ScAuSn (F-43m): theory against experiment

Lattice thermal conductivity at 300 K
- experiment: 11 W/(m K) (thermal conductivity, polycrystal, 295 K, less the electrons' part, flash diffusivity with Dulong-Petit heat capacity)
- calculated, Boltzmann equation in PET-MAD, on a structure that the potential relaxed and DFT didn't, by the Boltzmann equation in a learned potential: 11.71 W/(m K)